Calculated properties

Within r²SCAN+rVV10, germanium selenide (GeSe) in I4/m is found to have a computed minimum direct energy gap of 1.321 eV. As measured, GeSe (Pnma) has a smallest direct gap of 1.15 eV (single crystal, room-temperature absorption).
Within DD-r²SCANH, CdZn4O5 in R3m (+3% biaxial strain in the (0001) plane, other dimensions held) is found to have a computed minimum direct energy gap of 2.208 eV.
the potassium yttrium niobium oxide KY2NbO6 in C2/m (in the unit cell of KLa2NbO6) was studied in DFT-HSE06, where its computed minimum direct energy gap equals 5.317 eV.
Mg2Cd2Se2TeS in P1 was studied in DFT-HSE06, where its computed minimum direct energy gap equals 2.408 eV.
Within DFT-HSE06, Cu2InGaSe2Te2 in C2 (+3% biaxial strain in the (001) plane) is found to have a computed minimum direct energy gap of 0.798 eV, an energy relative to the unstrained structure of 14.48 meV per atom and an average in-plane stress (tensile positive) of 2.844 GPa.
silicon ditelluride (SiTe2) in I-42d (-0.8% uniaxial deformation along [001]) was studied in DFT (LDA) (remark: doubtful: it relaxed to a cell whose proportions differ from the given one's by over 8%), where its computed minimum direct energy gap equals 0.982 eV.
Within DFT (LDA), Ag2SiTe3 in Cmc21 is found to have a computed minimum direct energy gap of 0.571 eV.
Within DD-r²SCANH, RbAlC2O6 in R-3 (on the lattice of KAlC2O6) is found to have a computed minimum direct energy gap of 9.243 eV.
Within LAK, ZnCdSn2P3As in P1 (+2% biaxial strain in the (001) plane) is found to have a computed minimum direct energy gap of 1.019 eV.
Cs2GeP2 in Ibam (-1.2% biaxial strain parallel to (100)) was studied in DFT (LDA), where its computed minimum direct energy gap equals 1.439 eV.
the cesium iridium oxide CsIrO2 in P-3m1 was studied in AK13, where its computed minimum direct energy gap equals 2.229 eV.
Within MVS, the scandium indium aluminum nitride ScInAl2N4 in P2/m (external pressure of 2 GPa) is found to have a computed minimum direct energy gap of 2.419 eV.
the scandium aluminum nitride Sc2AlN3 in I4/mmm (uniaxial [001] strain of +2.25%, laterally clamped) was studied in GW (G0W0 from r²SCAN), where its computed minimum direct energy gap equals 1.622 eV.
manganese metasilicate (MnSiO3) in R-3 was studied in DFT-HSE06, where its computed minimum direct energy gap equals 5.457 eV and its largest local magnetic moment (spin contribution) equals 4.320 μB.
the cesium sodium antimonide CsNa2Sb in R-3m was studied in SCAN0, where its computed minimum direct energy gap equals 1.626 eV.
Within HSEsol, Mg4SSe3 in R3m is found to have a computed minimum direct energy gap of 3.517 eV.
Within DFT-HSE06, B7NSb6 in I-4m2 (remark: doubtful) is found to have a computed minimum direct energy gap of 0.300 eV.
Within DFT-HSE06, Al2AsSb in Pmn21 is found to have a computed minimum direct energy gap of 1.391 eV.
Within DFT-PBEsol, Pb4GeTe5 in Immm (in the unit cell of Pb4SnTe5) is found to have a computed minimum direct energy gap of 0.541 eV.
Within DFT-HSE06, BiSbOS2 in Ima2 (in the unit cell of YBiOS2) is found to have a computed minimum direct energy gap of 1.771 eV.
Within WC, YBi2O4Br in P4/mmm is found to have a computed minimum direct energy gap of 1.724 eV.
the zinc titanium lead oxide Zn2TiPbO6 in R3 was studied in PBE0+SOC, where its computed minimum direct energy gap equals 4.264 eV, its polycrystalline shear modulus in the Voigt-Reuss-Hill approximation equals 69.77 GPa, its E_Hill equals 185.7 GPa, its elastic stiffness c11 equals 305.4 GPa, its elastic stiffness c12 equals 156.8 GPa and its elastic stiffness c13 equals 118.6 GPa.
Within DD-r²SCANH, 27R-silicon carbide in R3m (-2% uniaxial deformation along [0001]) is found to have a computed minimum direct energy gap of 4.564 eV. In the lab, unstrained SiC (3C, F-43m) shows a smallest direct gap of 5.8 eV (X5v-X1c critical point transition, assigned with band calculation, reflectivity).
Within DD-RSH-CAM, BeZnGe2As4 in I-4 (+4.5% shear strain between [100] and [001]) is found to have a computed minimum direct energy gap of 1.331 eV.
Within DFT (LDA), the barium thallium telluride BaTl2Te4 in Cccm is found to have a computed minimum direct energy gap of 0.334 eV.
Within DFT (LDA), LaPtSbO6 in P312 is found to have a computed minimum direct energy gap of 2.572 eV.
Fr6Te2SeS in P3 was studied in DFT-HSE06, where its computed minimum direct energy gap equals 2.360 eV.
SrCaNCl in P63mc was studied in DFT-HSE06, where its computed minimum direct energy gap equals 3.346 eV.
Within DFT-HSE06, MgZn2SSe2 in P3m1 (in the unit cell of MgCd2SSe2) is found to have a computed minimum direct energy gap of 2.157 eV.
Within DFT-r2SCAN, the calcium copper zinc phosphide Ca3Cu2Zn2P4 in P-3m1 (-3% uniaxial deformation along [0001]) is found to have a computed minimum direct energy gap of 0.479 eV.
Within DFT-HSE06, AlB2As3 in I-4m2 (at 5 GPa) is found to have a computed minimum direct energy gap of 1.392 eV.
BAlPSb in R3m was studied in PBEsol+D3+SOC, where its computed minimum direct energy gap equals 1.309 eV.